First-principles data

DFT-HSE06 gives TaNiAl in Imma (lattice fixed to that of TaAgAl) a calculated bandgap of 0.00 eV.
vdW-DF3-opt2 gives MgLaNi2Ga2 in C2/m a calculated bandgap of 0.00 eV.
HSE03 gives MgHgSe2 in P-4m2 a calculated bandgap of 1.31 eV.
SCAN+rVV10 gives wurtzite-derived Mg2PN3 (under uniaxial strain of -0.5% in the [001] direction) a calculated bandgap of 4.34 eV. When unstrained Mg2PN3 (Cmc21) is measured, the band gap is 5.0 eV (powder, diffuse reflectance).
DFT-HSE06 gives Ba3LaY3O9 in R3 a calculated bandgap of 4.99 eV.
GAM predicts that Cu2InGaS4 in I-4 (+3.6% shear, axes [001] and [110]) has a calculated bandgap of 0.71 eV.
r²SCAN+D3(BJ)-ATM predicts that CsKAuP in P21/m has a calculated bandgap of 1.02 eV.
r²SCAN+rVV10 gives In4Se3S in Pm a calculated bandgap of 0.84 eV.